Calculated properties

NaLi5P2 in P3m1 by DFT-PBEsol → volume 16.1 Å³/atom
orthorhombic ordered Sn0.125Ge0.125Si0.75 in Amm2, orthorhombic by PET-OMat-S (machine-learned potential) → volume 22.4 Å³/atom
triclinic ordered BiSbS0.5Te2.5 in P1, triclinic by DFT (LDA) → volume 30.3 Å³/atom
In4GaAs5 in Imm2 by DFT-PBE → volume 28.4 Å³/atom
tetragonal Th2Ag in I4/mcm, tetragonal by DFT-PBEsol → volume 26.8 Å³/atom; vs experiment: volume = 28.06 Å³/atom (diffraction)
trigonal VMoN2 in P-3m1, trigonal by DFT-PBEsol → volume 9.1 Å³/atom
chalcopyrite cadmium germanium diphosphide in I-42d, tetragonal by PBEsol+D3 → volume 22.0 Å³/atom; vs experiment: volume = 22.15 Å³/atom (diffraction)
ZrTiO4 in P2/c by BLYP → volume 13.6 Å³/atom
triclinic PdPt3Al3Ge in P1, triclinic by MACE-MPA-0 (machine-learned potential) → volume 14.9 Å³/atom
monoclinic SiGeN2O in P21, monoclinic by DFT-r2SCAN → volume 12.8 Å³/atom
rhombohedral ordered InP0.4As0.6 in R3m, rhombohedral by PET-MAD-S 1.6 (machine-learned potential) → volume 27.3 Å³/atom
SnGeS4 in I-4 by PBE+D3(BJ) (remark: doubtful: it relaxed to a cell whose proportions differ from the given one's by over 8%) → volume 24.6 Å³/atom
In2Si2O7 in Fd-3m by DFT-r2SCAN → volume 9.5 Å³/atom; vs experiment: In2Si2O7 (C2/m): volume = 11.89 Å³/atom (300 K, diffraction)
monoclinic Pd3PtGe4 in Pm, monoclinic by DFT (LDA) → volume 15.7 Å³/atom
SiTe2 in I-42d by PW91 → volume 35.3 Å³/atom
beta-gallium mononitride by RPBE → volume 12.0 Å³/atom; vs experiment: GaN (P63mc): volume = 11.52 Å³/atom (diffraction)